hafnium germanide (Hf2Ge) in I4/mcm, No. 140 (-3% isotropic strain within the (001) plane) was studied in HISS, where its wavenumber of the lowest-lying optical phonon at the Brillouin zone centre (negative if imaginary) equals 94.70 cm^-1.
ordered Hf0.5Zr1.5Zn in P4mm, No. 99 was studied in PET-OMat-S (machine-learned potential), where its shear modulus (VRH average) equals 39.40 GPa, its aggregate Young's modulus Y (VRH) equals 103.8 GPa, its single-crystal elastic constant C11 equals 141.0 GPa, its single-crystal elastic constant C12 equals 57.30 GPa, its single-crystal elastic constant C13 equals 83.15 GPa and its single-crystal elastic constant C33 equals 122.9 GPa.
wurtzite BP in P63mc (-3.6% uniaxial strain along [0001]) was studied in DFT-PBEsol, where its volume equals 11.2 A^3/atom. Measurements on unstrained BP (F-43m) find a volume of 11.68 Å³/atom (diffraction).
Within DFT (r2SCAN), Cd2Zn2Se3Te in C2, No. 5 is found to have an E_f of -0.73 eV atom⁻¹.